monoclinic Hf2SSe2Te in Cm, No. 8 (+2.4% uniaxial strain along [001], other dimensions held) was studied in LDA, where its calculated E_g equals 0.00 eV.
When Dy3Co11B4 (P6/mmm) is measured, the volume is 11.96 Å³/atom (diffraction). Within PBE, hexagonal Dy3Co11B4 in P6/mmm, No. 191 is found to have a mean atomic volume of 11.8 Å³/atom.
NbP in Fm-3m was studied in PBEsol, where its mean atomic volume equals 15.8 Å³/atom.
tetragonal BaMnPSb in I4/mmm, No. 139 was studied in SevenNet-0 (machine-learned potential), where its mean atomic volume equals 25.7 Å³/atom.
In experiments on CdSe (P63mc), the Debye temperature is 181 K. Within PBE+D3(BJ), CdSe in P63/mmc is found to have an elastic Debye temperature θ_D of 168.3 K.
Within PBEsol, orthorhombic VNbO4 in Cmmm, No. 65 (+3% biaxial strain in the (001) plane) is found to have a D(E) averaged from about 0.2 eV below to about 0.2 eV above E_F of 0.524 states/eV per atom, a spin polarization around the Fermi energy of 78.13 %, a largest local spin magnetic moment μ_spin of 1.420 Bohr magnetons, a strain energy per atom of 21.40 meV/atom and an avg. in-plane stress (+ = tension) of 10.73 GPa.
tetragonal Al3As2Sb in I-4m2, No. 119 (on the lattice of Ga3As2Sb) was studied in PET-MAD-S 1.6 (machine-learned potential), where its bulk modulus K equals 64 GPa.
A sheet of VSnS4 was studied in PBEsol, where its D(E) averaged from about 0.2 eV below to about 0.2 eV above E_F equals 0.445 states/eV per atom.
rhombohedral ZrTi2MoN4 in R3m, No. 160 (+3.38% shear strain between [0001] and [1-100]) was studied in PBE, where its average distance from each atom to its closest neighbor equals 2.142 angstrom, its minimum distance from Zr to its nearest neighbors equals 2.228 angstrom and its longest center-to-vertex distance in the Zr coordination polyhedron equals 2.288 angstrom.
Within PET-MAD-S 1.6+D3(BJ) (machine-learned potential), tetragonal Cd2SeS in P-4m2, No. 115 is found to have an isotropic shear modulus μ (Hill approximation) of 14.30 GPa, an E_Hill of 39.57 GPa, a stiffness matrix element C11 of 81.99 GPa, a stiffness matrix element C12 of 37.32 GPa, a stiffness matrix element C13 of 51.25 GPa and a stiffness matrix element C33 of 65.94 GPa.
tetragonal WGeSi in I4mm, No. 107 (at 12 GPa) was studied in r2SCAN, where its mean atomic volume equals 13.5 Å³/atom.
PbGeSi4N8 in R3m was studied in PET-MAD-S 1.6 (machine-learned potential), where its bulk modulus K equals 235 GPa.
Experimentally, Bi2STe2 (R-3m) has a volume of 32.29 Å³/atom (diffraction). Within PET-OMAD-S+D3(BJ) (machine-learned potential), rhombohedral Bi2STe2 in R3m, No. 160 is found to have a mean atomic volume of 28.8 Å³/atom.
Within PBEsol, monoclinic SnCd3Se2Te2 in C2/m, No. 12 (+2% biaxial strain in the (001) plane) is found to have a D(E) averaged from about 0.2 eV below to about 0.2 eV above E_F of 0.129 states/eV per atom, a strain energy per atom of 5.781 meV/atom and an avg. in-plane stress (+ = tension) of 1.867 GPa.
orthorhombic Ni2GeSi in Pmn21, No. 31 (+1% uniaxial strain along [010]) was studied in PBEsol, where its longest center-to-vertex distance in the Ge coordination polyhedron equals 2.751 angstrom and its average lateral strain equals -0.351 %.
Within PBEsol+D3(BJ), orthorhombic Mg4SeTe3 in Pmm2, No. 25 is found to have a mean atomic volume of 30.2 Å³/atom.
Within PBEsol, tetragonal K2TaNbO6 in P4/mmm, No. 123 is found to have a mean atomic volume of 12.6 Å³/atom.
When GaAlO3 (alloy, R-3c) is measured, the band gap is 6.45 eV (film, XPS energy-loss onset). rhombohedral GaAlO3 in R3c, No. 161 (+0.8% biaxial strain in the (0001) plane) was studied in HSE06@PBE, where its calculated lowest direct band-gap energy E_dir equals 5.229 eV.
YCdInO4 in R3m (at 7.5 GPa) was studied in r2SCAN, where its calculated lowest direct band-gap energy E_dir equals 1.637 eV.
monoclinic Al8As7Sb in Pm, No. 6 was studied in PET-OMat-S (machine-learned potential), where its elastic Debye temperature θ_D equals 368.9 K.
chromium aluminum carbide MAX phase was studied in MS2, where its E_form equals -0.02 eV/atom.
orthorhombic K5Cl3Br2 in Immm, No. 71 was studied in PBE, where its calculated E_g equals 4.70 eV.
Within LDA, ZrRuSiN in R3m is found to have an E_form of -0.60 eV/atom.
Within LDA, rhombohedral BiSbSe3 in R3m, No. 160 (remark: doubtful: it includes the strain energy of another functional's geometry) is found to have an E_form of -0.29 eV/atom.